Computed values

When UPt [No. 166] is calculated with GGA-PBEsol, the volume per atom is 17.9 Å³ per atom. As measured, UPt (Cmcm) has a volume of 21.93 Å³/atom (diffraction).
When Sn2Si5C [No. 82] is calculated with PET-MAD-S 1.6 (machine-learned potential), the volume per atom is 19.9 Å³ per atom.
When Nb5CrMn4 [No. 123] is calculated with PET-OMat-S (machine-learned potential), the volume per atom is 14.6 Å³ per atom.
We ran PET-OMat-S+D3(BJ) (machine-learned potential) on TiAuAl [F-43m] and found that its volume per atom is 18.3 Å³ per atom.
When LiMnCl3 [No. 148] is calculated with SevenNet-0 (machine-learned potential), the volume per atom is 21.1 Å³ per atom.
We ran r²SCAN on Nb3VB4 [Cm] and found that its volume per atom is 10.9 Å³ per atom.
We ran GGA-PBEsol on Hf2Fe3Sn [P63/mmc] and found that its volume per atom is 15.2 Å³ per atom.
We ran MACE-MPA-0 (machine-learned potential) on Zr8AlIn3 [No. 44] and found that its volume per atom is 21.9 Å³ per atom.
When Sr4CaCdPNBi2 [P4mm] is calculated with HSE, the volume per atom is 30.4 Å³ per atom.
We ran GGA-PBEsol on HfTa3C2 [No. 12] and found that its volume per atom is 14.1 Å³ per atom.
We ran r²SCAN on Ta3Nb5Pb [Imm2] and found that its volume per atom is 18.7 Å³ per atom.
When LaNiGe2 [No. 63] is calculated with GGA-PBEsol, the volume per atom is 18.8 Å³ per atom.